Q: What does vdW-DF2 give for the (001) surface of MnCo$_2$ [Cmcm, #63] (9.7 Å thick) (remark: doubtful)?
A: The E$_{vac}$ − E$_F$ is 5.42 eV.

Q: What does HSE06 give for a neutral vacancy on the Ti sublattice in HfZr$_2$TiN$_4$ [C2/m, #12] (32 atoms per supercell, pure elements as reference) (remark: doubtful: it includes the strain energy of another functional's geometry)?
A: The E$_f$ is 2.35 eV.

Task: estimate the HSE06 result for the (001) surface of SrMg$_4$Ag$_2$ [P4$_2$/mnm, #136] (11.4 Å thick).
Answer: calculated energy band gap 0.00 eV

Q: What does r2SCAN give for BeCdPb2As4 [C2]?
A: The unit-cell parameter a is 8.381 Å, the unit-cell edge length b is 12.08 Å, the lattice constant c is 5.928 Å, the D$_{calc}$ is 6.537 g/cc, the average distance from each atom to its closest neighbor is 2.439 Å and the average nearest-neighbor distance around Pb (CN = 4) is 2.731 Å.

Task: estimate the HSE06 result for the (010) surface of Pt$_5$In$_2$ [Cccm, #66] (12.2 Å thick).
Answer: calculated energy band gap 0.00 eV

Measurements on bulk BaNb2O6 (C2221) find a band gap of 3.77 eV (powder, diffuse reflectance).
Q: What does r²SCAN+D3(BJ)-ATM give for the (100) surface of BaNb$_2$O$_6$ [Pbam, #55] (9.1 Å thick)?
A: The calculated energy band gap is 2.73 eV.

Task: estimate the HISS result for the (010) surface of Fe$_2$Pt$_3$Al [Cmmm, #65] (11.7 Å thick).
Answer: magnetic moment 1.21 Bohr magnetons per atom

Q: What does SevenNet-l3i5 (machine-learned potential) give for Pd7PtSn [Fmm2]?
A: The Hill-averaged shear modulus G$_H$ is 43.99 GPa, the VRH Young's modulus is 121.2 GPa, the highest Γ-point phonon frequency of the simulation cell is 168.9 1/cm, the energy of mixing ΔE$_{mix}$ (reference states: Pd$_8$Sn and Pt$_8$Sn, both in space group I4/mmm) is -9.082 meV atom⁻¹, the Voigt-Reuss-Hill Poisson ratio ν$_{VRH}$ is 0.378 and the aggregate compressional wave velocity V$_P$ is 4.286 km/s.

Task: estimate the r²SCAN-L result for Pt incorporated on the Cu sublattice (site 3 of 4) in Mg$_3$Cu$_8$Zn [Cm, #8] (1/24 substitution).
Answer: near-Fermi-level density of states (DOS, window half-width ≈ 0.4 eV) 0.366 states/eV per atom

Task: estimate the vdW-DF2 result for the (110) surface of Ti$_2$CO [I4$_1$/amd, #141] (4.5 Å thick).
Answer: near-Fermi-level density of states (DOS, window half-width ≈ 0.2 eV) 0.686 states/eV per atom

Task: estimate the HISS result for Sr incorporated on the Ta sublattice (7-fold site) in Ta$_3$B$_4$ [Immm, #71] (1/15 substitution).
Answer: near-Fermi-level density of states (DOS, window half-width ≈ 0.4 eV) 0.185 states/eV per atom

Task: estimate the r2SCAN result for neutral C at an interstitial site in Fe$_2$CoNi$_3$ [Cmmm, #65] (supercell of 36 atoms).
Answer: largest atomic shift in the host crystal 0.129 Å

Task: estimate the PBEsol result for As incorporated on the Si sublattice in RbAu$_3$Si [R3, #146] (1/7 substitution).
Answer: substitution energy E$_{sub}$ 0.26 eV

Q: What does r2SCAN give for BePb3S4 [P-43m]?
A: The V/N is 28.8 Å³ per atom.

Task: estimate the M06-SX result for Sb$_2$CrS$_6$ [P$\bar{1}$, #2].
Answer: largest local spin magnetic moment μ$_{spin}$ 3.166 μB

Q: What does LDA give for a neutral vacancy on the Sr sublattice (3-fold site) in Sr$_4$N$_2$HBr [R$\bar{3}$m, #166] (supercell of 32 atoms)?
A: The calculated largest gap near E$_F$ is 1.741 eV and the calculated gap between the highest occupied and lowest unoccupied levels is 0.000 eV.